{"compound": "monoclinic As2Se2S", "space_group": "P21, #4", "method": "r2SCAN+rVV10", "density [g/cm³]": 4.26, "energy above competing phases [meV/atom]": 27, "cohesive energy [eV/atom]": 3.05}
{"compound": "trigonal Na7Cr4O8", "space_group": "P-3m1, #164", "method": "r2SCAN meta-GGA", "largest atomic moment [μB]": 2.44, "magnetisation [T]": 0.00, "size of the spin polarisation at Fermi level [%]": 0.00, "lead of parallel spins over the best other order [meV per magnetic atom]": -15}
{"compound": "trigonal PbBi3", "space_group": "P-3m1, #164", "system": "ISPIN = 1", "method": "r2SCAN+rVV10", "density [g/cm³]": 10.27, "cohesive energy [eV/atom]": 2.63, "states at Fermi level [per eV per atom]": 0.502}
{"compound": "orthorhombic Ru2Rh2BeSi2", "space_group": "Pnma, #62", "method": "r2SCAN meta-GGA", "shear modulus [GPa]": 113, "Young's modulus [GPa]": 294}
{"compound": "tetragonal CdBe4Te5", "space_group": "P-4m2, #115", "system": "temperature: 300", "method": "Boltzmann equation in r2SCAN+rVV10", "mean lattice thermal conductivity at 300 K by the Boltzmann equation in r2SCAN [W/(m K)]": 10.78, "lattice thermal conductivity in r2SCAN with dispersion forces at 300 K in the worst direction [W/(m K)]": 4.02, "ratio of the lattice thermal conductivity in r2SCAN with dispersion forces at 300 K in the best direction to that in the worst": 3.5, "mean width of the phonons, as a share of their frequency, in r2SCAN with dispersion forces at 300 K [%]": 0.6, "share of the lattice thermal conductivity that is tunnelling between modes at 300 K by the Boltzmann equation in r2SCAN [%]": 1.38}
{"compound": "monoclinic Ag2In4Se7", "space_group": "C2, #5", "method": "r2SCAN meta-GGA", "calculated band gap [eV]": 0.8}
{"compound": "Na2CuVO4", "space_group": "Pmn21", "method": "HSE06 hybrid DFT", "net moment [μB/atom]": 0.0}
{"compound": "β-HfB2O5", "method": "a learned potential, Reuss's bound at 300 K, on a structure that the potential relaxed and DFT didn't", "Reuss bulk modulus at 300 K by a learned potential [GPa]": 238.7, "expt.": "bulk modulus = 223 GPa (single crystal, synchrotron single-crystal X-ray diffraction in a diamond anvil cell)"}
{"compound": "MgPo2", "space_group": "Pnnm", "method": "r2SCAN meta-GGA", "bulk modulus [GPa]": 35}
{"compound": "orthorhombic Ba11GaAs9", "space_group": "Iba2, #45", "system": "temperature: 300", "method": "Boltzmann equation in PET-MAD, on a structure that the potential relaxed and DFT didn't", "mean lattice thermal conductivity at 300 K by the Boltzmann equation in a learned potential [W/(m K)]": 0.47, "lattice thermal conductivity in its best direction at 300 K by the Boltzmann equation in a learned potential [W/(m K)]": 0.49, "lattice thermal conductivity in its worst direction at 300 K by the Boltzmann equation in a learned potential [W/(m K)]": 0.44, "ratio of the best direction's lattice thermal conductivity to the worst's at 300 K by the Boltzmann equation in a learned potential": 1.10, "mean lattice thermal conductivity with one isotope of each element at 300 K by the Boltzmann equation in a learned potential [W/(m K)]": 0.47, "mean width of the phonons, as a share of their frequency, at 300 K by the Boltzmann equation in a learned potential [%]": 4.19}
{"compound": "orthorhombic Ca2OBr2 (211)", "space_group": "Ibam, #72", "method": "r2SCAN meta-GGA", "surface energy [J/m2]": 0.4}
{"compound": "chalcopyrite AgAlSe2", "space_group": "I-42d", "system": "(110) surface", "method": "r2SCAN meta-GGA", "surface energy [J/m2]": 0.4}